## Si2GeO6 [C2, No. 5]
HSE06@PBE results
calculated band gap: 6.5 eV

## SnP2S6 [R3, No. 146], 2D form, 2-layer-thick film
HSE06@PBE results
calculated band gap: 2.1 eV
experiment: bulk SnP2S6 (layered rhombohedral R3): band gap 2.3 eV (single crystal, UV-Vis-NIR transmission)

## β-SiC, (110) slab, 9.3 Å slab, dangling bonds saturated with H
HSE06@PBE results
calculated band gap: 3.0 eV
experiment: bulk SiC (F-43m): band gap 2.3 eV

## NbPO5 [P4/nmm, No. 129]
GGA-PBE results
calculated band gap: 3.3 eV